* InK3F6 (P2_1/c): GGA-PBE heat of formation -2.7 eV atom⁻¹
* MoTe2 (P-6m2): r2SCAN+D4 volume per atom 28 Å3/atom; vs observed: MoTe2 (P63/mmc): volume = 24.96 Å³/atom (diffraction)
* Fe2NBr (Pna2_1): r2SCAN+rVV10 calculated min. direct gap 0.36 eV
* Hg3Te2At2 (I2_13): r2SCAN+rVV10 magnetic moment 0.0 μ_B/atom
* Na2CdSe2 (C2/c): HSE calculated VBM–CBM gap 2.4 eV
* LuCuS2 (P63mc): HSEsol volume per atom 19 Å3/atom; vs observed: LuCuS2 (Pnma): volume = 20.06 Å³/atom (diffraction)
* Lu2LiNaO4 (Pmma): HSE calculated VBM–CBM gap 5.8 eV
* MnRhIr2Si2 (P21/m): r²SCAN maximum local magnetic moment 3.90 μ_B, saturation magnetic polarisation Js 0.00 T, abs(P(EF)) 0.0 %, magnetic energy difference ΔE = E_other − EFM (lowest-energy other order) -39.7 meV per magnetic atom
* Sr2TeS (R-3m): r²SCAN D_calc 4.30 g/cc, energy relative to competing phases 43 meV/atom, cohesive energy (E_coh) 4.41 eV atom⁻¹
* Fe2Ca2O5 (Pmc2_1): r2SCAN+U+rVV10 calculated min. direct gap 2.36 eV
* Ba5H2Se3F10 (P1): derived from G0W0 from HSE06 G₀W₀ quasiparticle gap opening relative to HSE06 1.18 eV
* V7B6S6 (P-31m): GGA-PBE bulk modulus B0 136 GPa